Task: estimate the GGA-PBEsol result for BaMnSb2 in I4/mmm, No. 139 ((100) biaxial strain, ε = +1.2%).
Answer: unit-cell edge length c 24.29 angstrom, calculated density 6.200 g/cm^3, avg. NN distance r_NN 3.000 angstrom, shortest Mn–neighbor distance in the first coordination shell 2.688 angstrom, distance from manganese to the furthest atom in its first coordination sphere 2.698 angstrom and relative change in the (100) interplanar spacing -0.907 %
In the lab, unstrained BaMnSb2 (I4/mmm) shows a = 4.53, c = 24.34 Å (diffraction).

Task: estimate the revPBE result for ZrO2 in P42/nmc (-3.6% biaxial strain in the (110) plane, other dimensions held).
Answer: conduction-band effective mass 0.76 mₑ

Q: What does r2SCAN+rVV10 give for SnHfO4 in P-421m, No. 113 ([110] axis strained uniaxially by -3%)?
A: The orientationally averaged effective hole mass (harmonic average) is 1.691 mₑ.

Q: What does CHGNet 0.3.0 (machine-learned potential) give for VMoN2 in P-3m1, No. 164 ((0001) biaxial strain, ε = -1.5%)?
A: The atomic volume is 9.3 A^3/atom.

Task: estimate the PW91 result for ordered MgS0.5Te0.5 in P-4m2, No. 115 (remark: without LO-TO splitting).
Answer: ω_max(Γ) 298 cm^-1

Q: What does WC give for cubic magnesium stannide?
A: The atomic volume is 25.8 A^3/atom.
When it is measured, the volume is 25.73 Å³/atom (diffraction).

Q: What does SevenNet-l3i5 (machine-learned potential) give for CdSnO2 in P4mm, No. 99 (remark: doubtful: it includes the strain energy of another functional's geometry)?
A: The formation energy per atom is -0.99 eV atom⁻¹.

Q: What does GGA-PBE give for CuRu3 in R-3m, No. 166?
A: The N(E) within ~0.2 eV of E_F is 0.889 states/eV per atom.